crystal & space group & case & method & remark & result & measured \\
\hline
InAuI₄ & C2/m, monoclinic & - & PBE+D3(BJ) & - & enthalpy of formation -0.52 eV per atom & - \\
NiPdPt₂Co₂ & C2/m, monoclinic & ε_biax = +1% in the (001) plane, all other strains zero & PBE & - & ⟨d_NN⟩ 2.641 angstrom; d_min(Pt–first shell) 2.636 angstrom; longest Pt bond length in the first coordination shell 2.716 angstrom & - \\
TiBaO₃ & Amm2, orthorhombic & -1% isotropic strain within the (001) plane & rigid-ion Morse (force field) & doubtful & cell volume per atom 12.6 Å³/atom & unstrained TiBaO3 (Amm2): volume 12.87 Å³/atom (diffraction) \\
VTa₃Ti₄C₈ & C2/m, monoclinic & uniaxial [001] strain of -2.4% & PBE & - & strain-induced change in total energy 9.603 meV/atom; σ (uniaxial, tension positive) -11.91 GPa & - \\
Ni₂CdSi & P6₃/mmc, hexagonal & - & SevenNet-l3i5 (machine-learned potential) & without LO-TO splitting & highest Γ-point phonon frequency 365 1/cm & - \\
GaVC2 & P3m1 & +1.2% biaxial strain in the (0001) plane & PBEsol & - & average DOS within approximately ±0.2 eV of the Fermi level 0.289 states/eV per atom; strain-induced change in total energy 3.579 meV/atom; average of the two in-plane principal stresses (tension taken as positive) 4.202 GPa & - \\
FeNi₃ & R3̄m, rhombohedral & +1% isotropic strain within the (112̄0) plane & r²SCAN & - & average DOS within approximately ±0.2 eV of the Fermi level 0.913 states/eV per atom; mean carrier speed at the Fermi energy 3.518 10⁵ m/s; degree of spin polarisation around E_F -69.78 %; max. atomic spin moment m_s 2.818 Bohr magnetons & unstrained FeNi3 (phase not stated): ordered moment 2.97 μB (for Fe, ordered alloy, order about 0.9 assumed, neutron diffraction) \\
CdNiO2 & R-3m & +2.4% biaxial strain in the (0001) plane, other dimensions held & PBE+U & - & magnetic moment per atom 0.00 μB/atom & - \\